Pd3 S3 Se2 Te1 (Cm); PBEsol (remark: without LO-TO splitting); highest optical phonon frequency at Γ: 273 1/cm
Na5BiF8 (C2/m), on the lattice of Ag5BiF8; PBEsol (remark: without LO-TO splitting); highest optical phonon frequency at Γ: 420 1/cm
Pt2Se3Te (P3m1), at 2 GPa; r2SCAN+D3(BJ) (remark: without LO-TO splitting); highest optical phonon frequency at Γ: 223 1/cm
ordered Hg0.25Zn0.75S0.5Se0.5 (Pm), under uniaxial strain of +3% in the [100] direction; MACE-MPA-0 (machine-learned potential) (remark: without LO-TO splitting); highest optical phonon frequency at Γ: 284 1/cm
BaCaZn2Si2 (P-3m1), on the lattice of BaCaZn2Ge2; PBEsol (remark: without LO-TO splitting); highest optical phonon frequency at Γ: 277 1/cm
ordered BaSn0.5Ge0.5 (Amm2); HSEsol (remark: without LO-TO splitting); highest optical phonon frequency at Γ: 172 1/cm
wurtzite InSb (P63mc), +3.6% shear strain between [1-100] and [0001]; PBEsol (remark: without LO-TO splitting); highest optical phonon frequency at Γ: 175 1/cm [measured: unstrained InSb (zincblende, F-43m): highest zone-centre phonon 179.6 cm⁻¹ (300 K, polarized micro-Raman)]
bismuth sulfide (Bi2S3) (R-3c), under uniaxial strain of +0.8% in the [0001] direction; HSE06 (remark: without LO-TO splitting); highest optical phonon frequency at Γ: 296 1/cm
Ba2Nb2O7 (C2/m); PBEsol (remark: without LO-TO splitting); highest optical phonon frequency at Γ: 880 1/cm
Cu1 Sc1 Se2 (R-3m); HSE06 (remark: without LO-TO splitting); highest optical phonon frequency at Γ: 319 1/cm
Be2 Cd1 S2 Se1 (Imm2), +1.6% uniaxial deformation along [100], cell otherwise fixed; PBEsol (remark: without LO-TO splitting); highest optical phonon frequency at Γ: 554 1/cm
NiSiO3 (R3c); PBEsol (remark: without LO-TO splitting); highest optical phonon frequency at Γ: 787 1/cm
Ni3 Sn1 (P63/mmc), (10-10) in-plane biaxial strain of +1.6%, no out-of-plane cell relaxation; SevenNet-l3i5 (machine-learned potential) (remark: without LO-TO splitting); highest optical phonon frequency at Γ: 235 1/cm
Al1 Ga2 P2 Sb1 (Cm); r2SCAN (remark: without LO-TO splitting); highest optical phonon frequency at Γ: 429 1/cm
Ga5P3Sb2 (R3m), +1.6% uniaxial strain along [11-20], other dimensions held; SevenNet-0 (machine-learned potential) (remark: without LO-TO splitting); highest optical phonon frequency at Γ: 335 1/cm
wurtz-stannite copper zinc silicon sulfide, +2.25% uniaxial deformation along [001], cell otherwise fixed; PBEsol (remark: without LO-TO splitting); highest optical phonon frequency at Γ: 500 1/cm